{"compound": "Li5PS4Cl2", "space_group": "Amm2", "system": "-0.5% biaxial strain in the (001) plane", "method": "PBE", "calculated direct band gap [eV]": 2.881}
{"compound": "TiSiC2", "space_group": "No. 156", "system": "+3% biaxial strain in the (0001) plane", "method": "optB88-vdW", "calculated direct band gap [eV]": 1.454}
{"compound": "MgB2H8", "space_group": "No. 164", "method": "GW (G0W0 from PBE)", "calculated direct band gap [eV]": 7.745}
{"compound": "Al2Ga4P3As3", "space_group": "No. 1", "system": "-2% uniaxial strain along [010]", "method": "r2SCAN+D3(BJ)-ATM", "calculated direct band gap [eV]": 1.836}
{"compound": "Cu3TeS3Cl", "space_group": "No. 160", "system": "+1.5% shear strain between [1-100] and [11-20]", "method": "WC", "calculated direct band gap [eV]": 0.743}
{"compound": "Ba2MgB6O12", "space_group": "No. 148", "system": "at 4.5 GPa", "method": "HSE06@PBE", "calculated direct band gap [eV]": 7.770}
{"compound": "CdMgS2", "space_group": "R3m", "method": "PBE+D4", "calculated direct band gap [eV]": 1.954}
{"compound": "gamma-gallium selenide", "space_group": "No. 160", "method": "GW (G0W0 from PBE)", "calculated direct band gap [eV]": 1.959, "expt.": "band gap = 2.1 eV (Photoluminescence)"}
{"compound": "CuInC2O6", "space_group": "No. 148", "method": "PBEsol", "calculated direct band gap [eV]": 0.229}
{"compound": "HfSi3C4", "space_group": "No. 156", "method": "PBEsol", "calculated direct band gap [eV]": 0.898}
{"compound": "GaBN2", "space_group": "Aem2", "method": "r2SCAN", "calculated direct band gap [eV]": 3.809}
{"compound": "LiTaP3O10H", "space_group": "No. 5", "method": "PBEsol", "calculated direct band gap [eV]": 0.276}
{"compound": "KBiO2", "space_group": "No. 166", "method": "PBE+D3", "calculated direct band gap [eV]": 1.731}
{"compound": "Pb2HfZrO6", "space_group": "P4mm", "method": "LAK", "calculated direct band gap [eV]": 3.044}
{"compound": "α-HGaO2", "space_group": "Pnma", "system": "+0.75% uniaxial strain along [010]", "method": "HSE06@PBE", "calculated direct band gap [eV]": 5.319, "expt.": "HGaO2 (Pnma): band gap = 4.9 eV (nanostructure, UV-vis absorption)"}
{"compound": "half-Heusler YPdSb", "method": "PBEsol", "calculated direct band gap [eV]": 1.080}
{"compound": "TiO2 (titanium dioxide)", "space_group": "No. 152", "system": "+0.8% uniaxial strain along [1-100]", "method": "HSEsol", "calculated direct band gap [eV]": 5.037, "expt.": "unstrained TiO2 (anatase, I41/amd): smallest direct gap = 3.5 eV"}
{"compound": "Ba3In2O3S3", "space_group": "No. 44", "method": "AM05", "calculated direct band gap [eV]": 1.004}
{"compound": "KBa4Sb3O", "space_group": "No. 140", "system": "+1% uniaxial strain along [001]", "method": "PBE", "calculated direct band gap [eV]": 1.067}
{"compound": "InGaAl2O6", "space_group": "No. 8", "system": "-1% biaxial strain in the (010) plane", "method": "HSE06", "calculated direct band gap [eV]": 4.948}
{"compound": "TlScTe2", "space_group": "No. 166", "method": "WC", "remark": "doubtful: the gap is so narrow that the bands may be crossed or inverted", "calculated direct band gap [eV]": 0.451}
{"compound": "Sc2AlN3", "space_group": "P-3m1", "system": "+3% uniaxial strain along [1-100]", "method": "HSE06", "calculated direct band gap [eV]": 3.065}
{"compound": "Mo2SeTe3", "space_group": "No. 156", "system": "+1% biaxial strain in the (0001) plane, other dimensions held", "method": "HSE06", "calculated direct band gap [eV]": 1.152}
{"compound": "La2YLuO6", "space_group": "No. 156", "system": "at 6 GPa", "method": "HSE06@PBE", "calculated direct band gap [eV]": 5.707}
{"compound": "BaCd2P2", "space_group": "No. 164", "system": "-2.4% biaxial strain in the (0001) plane, other dimensions held", "method": "PBE+D3(BJ)", "calculated direct band gap [eV]": 0.806, "expt.": "unstrained BaCd2P2 (P-3m1): band gap = 1.51 eV (extrapolated with Varshni's formula, for 0 K, by photoluminescence)"}
{"compound": "SrC2N2Se2", "space_group": "C2/c", "system": "-1.2% uniaxial strain along [001]", "method": "PBE+D3(BJ)", "calculated direct band gap [eV]": 3.389}
{"compound": "Pb2ZrTiO6", "space_group": "P4/mmm", "method": "HSEsol", "calculated direct band gap [eV]": 2.866}
{"compound": "InGa2B2As5", "space_group": "No. 119", "system": "on the lattice of InGa2B2P5", "method": "PBE0", "calculated direct band gap [eV]": 1.493}
{"compound": "YSc2N3", "space_group": "No. 123", "method": "HSE06", "calculated direct band gap [eV]": 0.972}
{"compound": "Al2Se3 (aluminum selenide)", "space_group": "No. 167", "system": "on the lattice of Al2S3", "method": "HSE06@PBE", "calculated direct band gap [eV]": 2.823, "expt.": "unstrained Al2Se3 (wurtzite, P63mc): band gap = 3.1 eV (298 K)"}
{"compound": "NaLaS2 (sodium lanthanum sulfide)", "space_group": "No. 166", "system": "at 4.5 GPa", "method": "PBE+D3", "calculated direct band gap [eV]": 2.651}
{"compound": "Ga4TeSe2S", "space_group": "No. 160", "system": "+2.4% biaxial strain in the (0001) plane", "method": "PBE+D3(BJ)", "calculated direct band gap [eV]": 0.270}